Computed values

1. ordered Rb₀.₅K₀.₅O₃ in C2/m: HSE03 (remark: without LO-TO splitting) ω_max(Γ) 1409 1/cm
2. RhPb2 in I4/mcm: r²SCAN (remark: without LO-TO splitting) ω_max(Γ) 170 1/cm
3. Nb2OSe3 in P3m1: r²SCAN+D3(BJ) (remark: without LO-TO splitting) ω_max(Γ) 465 1/cm
4. 2H-VS₂: HSE06+D3(BJ) (remark: without LO-TO splitting) ω_max(Γ) 493 1/cm [measured: VS2 (P-3m1): highest zone-centre phonon = 390 cm⁻¹ (powder, 5 K, far-infrared absorption in a CsI pellet)]
5. V₅Al in Cmmm: GGA-PBEsol (remark: without LO-TO splitting) ω_max(Γ) 389 1/cm
6. CoPdAg2In in P3m1, +1.6% biaxial strain in the (0001) plane: GGA-PBEsol (remark: without LO-TO splitting) ω_max(Γ) 197 1/cm
7. Hf₂SnS₂Se₄ in P3m1, (0001) in-plane biaxial strain of -1.5%: rVV10 (remark: without LO-TO splitting) ω_max(Γ) 316 1/cm
8. CaMgGe in P4/nmm: HSE (remark: without LO-TO splitting) ω_max(Γ) 297 1/cm
9. PbSiP₂ in I4̄2d: PET-OMAD-S (machine-learned potential) (remark: without LO-TO splitting) ω_max(Γ) 486 1/cm
10. Hf₂WPd in P4/mmm, uniaxial strain ∥ [110]: +4.5%, transverse dimensions constant: HSE (remark: without LO-TO splitting) ω_max(Γ) 161 1/cm
11. NbRh₂ in Fd3̄m: MACE-MPA-0 (machine-learned potential) (remark: without LO-TO splitting) ω_max(Γ) 304 1/cm
12. In3Al2As3Sb2 in R3m: GGA-PBEsol (remark: without LO-TO splitting) ω_max(Γ) 352 1/cm
13. CuV2O4 in Fd-3m: GGA-PBEsol (remark: not the ground state; without LO-TO splitting) ω_max(Γ) 627 1/cm
14. GaB₂N₂P in I4̄m2: PET-OMat-S (machine-learned potential) (remark: without LO-TO splitting) ω_max(Γ) 881 1/cm
15. HgGeF₆ in R3̄: GGA-PBEsol (remark: without LO-TO splitting) ω_max(Γ) 604 1/cm
16. Cu2Sb-type MnGeAl in P4/nmm: r²SCAN (remark: without LO-TO splitting) ω_max(Γ) 357 1/cm
17. ScN in P6₃/mmc, lattice parameters set to YN values: GGA-PBEsol (remark: without LO-TO splitting) ω_max(Γ) 432 1/cm [measured: ScN (Fm-3m): highest zone-centre phonon = 340.7 cm⁻¹ (film, spectroscopic ellipsometry)]
18. ordered GaP₀.₈Sb₀.₂ in Imm2: r²SCAN (remark: without LO-TO splitting) ω_max(Γ) 381 1/cm
19. Au₂CaSnS₃Te in Cm: GGA-PBEsol (remark: without LO-TO splitting) ω_max(Γ) 352 1/cm
20. Ag3AlGa2O6 in C2/m, +1% uniaxial strain along [001]: GGA-PBEsol (remark: without LO-TO splitting) ω_max(Γ) 660 1/cm
21. Ni₂CuGa₃ in P3̄m1, lattice parameters set to Ni₂CuAl₃ values: GGA-PBEsol (remark: without LO-TO splitting) ω_max(Γ) 228 1/cm
22. Mo₂O₃ in R3̄c, uniaxial strain ∥ [112̄0]: +1.5%, transverse dimensions constant: PET-MAD-S 1.6 (machine-learned potential) (remark: without LO-TO splitting) ω_max(Γ) 640 1/cm
23. TiMnRhGe in F4̄3m, +1.6% biaxial strain parallel to (001), zero out-of-plane strain: LDA (remark: without LO-TO splitting) ω_max(Γ) 259 1/cm
24. ordered Mg₀.₁₂₅Hg₀.₈₇₅S₀.₁₂₅Se₀.₈₇₅ in P3m1: r²SCAN (remark: without LO-TO splitting) ω_max(Γ) 289 1/cm